DFT results

1. AlCd2AgTe4 in #121: DD-RSH-CAM with spin-orbit coupling calculated energy band gap 1.98 eV
2. Nb3W(PO4)6 in R3: r2SCAN meta-GGA calculated energy band gap 0.00 eV
3. Na2MnGeO4 in Pc: r²SCAN+U calculated energy band gap 2.40 eV
4. barium calcium tungstate in #87: HSE06 hybrid DFT calculated energy band gap 4.35 eV [observed: band gap = 3.6 eV (powder, diffuse reflectance)]
5. In8As7N in #216: r2SCAN meta-GGA calculated energy band gap 0.00 eV
6. AlSiCN in #156: r2SCAN meta-GGA calculated energy band gap 3.57 eV
7. WSc6La17O36 in #1: HSE06 hybrid DFT calculated energy band gap 2.24 eV
8. Zr7HfSr8O24 in #2: r²SCAN0 calculated energy band gap 6.55 eV
9. Sr4Sn4O11 in P1: G0W0 with spin-orbit coupling calculated energy band gap 2.49 eV
10. Mg2SeS in P-4m2: an optimally tuned hybrid with spin-orbit coupling calculated energy band gap 4.90 eV
11. V4SrO9 in #85: HSE06 hybrid DFT calculated energy band gap 3.97 eV
12. Rb2LiGaF6 in Fm-3m: HSE06 hybrid DFT calculated energy band gap 8.85 eV
13. Bi3O2Se3 in #139: G0W0 with spin-orbit coupling calculated energy band gap 0.56 eV
14. InSc3O2 in #59: r2SCAN meta-GGA calculated energy band gap 0.00 eV
15. Ca5Sn3O in I4/mcm: HSE06 hybrid DFT calculated energy band gap 0.00 eV
16. BeMgTe2 in #122: HSEsol calculated energy band gap 2.71 eV
17. ThAlSbO6 in #163: HSE06 hybrid DFT calculated energy band gap 5.94 eV
18. AlReGe in #107: HSE06 hybrid DFT calculated energy band gap 0.59 eV
19. MoLuO4 in #2: HSE06 hybrid DFT calculated energy band gap 1.96 eV
20. Bi6Ca4O13 in #38: HSE06 hybrid DFT calculated energy band gap 2.90 eV [observed: band gap = 2.82 eV (powder, diffuse reflectance)]
21. SrCsP in #129: HSE06 hybrid DFT calculated energy band gap 1.87 eV
22. ZnCd2Se3 in #44: DD-RSH-CAM with spin-orbit coupling calculated energy band gap 2.11 eV [observed: ZnCd2Se3 (alloy, P63mc): band gap = 1.99 eV (295 K, photoluminescence)]
23. W5Si3 in I4/mcm: DFT-LDA calculated energy band gap 0.00 eV [observed: band gap = 0 eV (a metal, no gap)]
24. AlSc17Cu18O36 in #164: r²SCANh calculated energy band gap 3.33 eV